crystal, space group, system, functional, remark, result, measured
RbBiZrS4, P2/m, -, r2SCAN+rVV10, -, formation energy -1.3 eV per atom, -
K4RhO5, I4, -, DFT-HSE06, -, theoretical electronic band gap 2.2 eV, -
InSiI5, P1, -, r2SCAN+rVV10, -, formation energy -0.5 eV per atom, -
RbYP2O6, P-31c, -, DFT-HSE06, -, theoretical minimum direct band gap 6.41 eV, -
PbCl2, P3, -, r2SCAN+rVV10, -, magnetic moment 0.0 μ_B/atom, -
CuGaBr4, P-42c, -, DFT-PBE, -, magnetic moment 0.0 μ_B/atom, -
Ac2Cu2O5, Pmmm, -, DFT-HSE06, -, maximum atomic magnetic moment μ_max 0.69 μ_B; J_s 0.00 T, -
Ho3GaS6, Cmc21, -, DFT-r2SCAN, 4f moments left out, magnetic moment 0.0 μ_B/atom, -
Li5Yb2Bi2As, I4mm, -, r2SCAN+rVV10, -, magnetic moment 0.0 μ_B/atom, -
Sr3AsTe2, P63/mcm, -, DFT-PBE, -, magnetic moment 0.0 μ_B/atom, -
W2CoOsB2, Pmc21, -, DFT-r2SCAN, -, B_0 353 GPa, -
RbLiSO4, Pna21, -, PBE0, -, theoretical electronic band gap 7.8 eV, -
Cr2RhO4, Fd-3m, "double counting: following, kelvin: 600", PBEsol+DMFT at 600 K, -, relative spectral weight of the magnetic ions at the poorer edge of that gap 37 %, -
Ba2Ag2ZnO2Se2, Cmce, -, r2SCAN+rVV10, -, B_0 61 GPa, -
Ca4Ru8B7, Pm, non-spin-polarized, DFT-r2SCAN, -, average volume per atom 14 Å³/atom, -
SnTaS2, P63/mmc, -, DFT-r2SCAN, -, B_0 79 GPa, -
cubic dinitrogen tetroxide (NO2), -, -, PBE+D3, -, formation energy -0.3 eV per atom, -
VMo2S4, P-1, -, DFT-r2SCAN, -, density 5.31 g/cm3; decomposition energy (negative if stable) 12 meV atom⁻¹; energy of cohesion 4.96 eV per atom, -
Lu2Ag2Al, P4/mbm, -, DFT-r2SCAN, -, magnetic moment 0.0 μ_B/atom, -
LuTa2B6, P6/mmm, -, DFT-r2SCAN, -, shear modulus μ 228 GPa; E 534 GPa, -
Na3AlH6, Fm-3m, -, DFT-HSE06, -, average volume per atom 11 Å³/atom, Na3AlH6 (P21/c): volume 11.48 Å³/atom (diffraction)
Fe4Ni5Ge3, P4/mmm, -, DFT-r2SCAN, -, magnetic moment 0.0 μ_B/atom, -
CePt2B, P6222, -, DFT-PBE, -, density 12.99 g/cm3; decomposition energy (negative if stable) 23 meV atom⁻¹; energy of cohesion 6.29 eV per atom; Fermi-level density of states 1.43 per eV per atom, -
Hf4TiGa3, I4/mcm, -, DFT-PBE, -, average volume per atom 19 Å³/atom, -
LaCoC, P63/mmc, -, DFT-r2SCAN, -, average volume per atom 21 Å³/atom, -
SnRuSe, Pmn21, -, DFT-r2SCAN, -, density 8.44 g/cm3; decomposition energy (negative if stable) 9 meV atom⁻¹; energy of cohesion 4.36 eV per atom, -
Bi3IrBr2, Cmcm, -, DFT-PBE, -, magnetic moment 0.0 μ_B/atom, -
spinel Ag2WO4, -, -, DFT-r2SCAN, -, magnetic moment 0.0 μ_B/atom, -
TiBeSi2, I4/mmm, -, DFT-r2SCAN, -, formation energy -0.3 eV per atom, -
AuCd, P31m, -, DFT-r2SCAN, -, formation energy -0.2 eV per atom, AuCd (Pm-3m): formation enthalpy -37.8 kJ/mol
MgCrAs, P4/nmm, -, DFT-r2SCAN, -, density 4.28 g/cm3; decomposition energy (negative if stable) 207 meV atom⁻¹; energy of cohesion 3.01 eV per atom; Fermi-level density of states 0.01 per eV per atom, -
BiMg2O2(PO4), Cmcm, -, r2SCAN+rVV10, -, density 5.26 g/cm3; decomposition energy (negative if stable) -3 meV atom⁻¹; energy of cohesion 5.22 eV per atom, -